{"compound": "gallium aluminum arsenide (GaAl4As5)", "space_group": "I-4", "method": "MACE-MPA-0+D3(BJ) (machine-learned potential)", "remark": "without LO-TO splitting", "ω_max(Γ) [cm⁻¹]": 343}
{"compound": "WMoS2Se2", "space_group": "Cm", "method": "r²SCAN+D3(BJ)", "average interlayer spacing [Å]": 6.318}
{"compound": "alpha-lithium aluminate", "space_group": "R-3m", "system": "(11-20) surface plane, 4.2 Å thick", "method": "DFT (PBE)", "remark": "doubtful: it includes the strain energy of another functional's geometry", "γ_surf [J/m2]": 2.2}
{"compound": "indium gallium aluminum nitride (In2GaAlN4)", "space_group": "Cm", "system": "neutral point defect V_N (site 6 of 8), 32-atom supercell, referenced to the pure elements", "method": "PET-OMat-S (machine-learned potential)", "formation energy [eV]": 2.3}
{"compound": "zirconium titanium nitride (ZrTi2N3)", "space_group": "P-3m1", "system": "neutral point defect Zr_Ti, simulation box of 24 atoms", "method": "optB88-vdW", "near-Fermi-level density of states (DOS, window half-width ≈ 0.4 eV) [states/eV per atom]": 0.382}
{"compound": "D023 zirconium trialuminide", "space_group": "I4/mmm", "measured": "volume 17.28 Å³/atom (diffraction)", "method": "EAM (force field)", "V/N [A^3/atom]": 18}
{"compound": "platinum disulfide", "space_group": "P-3m1", "system": "freestanding sheet, 3L", "method": "PBE+D3(BJ)", "E_vac − E_CBM [eV]": 4.9}
{"compound": "orthorhombic chromium(II) iodide", "system": "freestanding sheet, 4L", "method": "PBE+D3(BJ)", "largest local spin magnetic moment μ_spin [μB]": 3.440}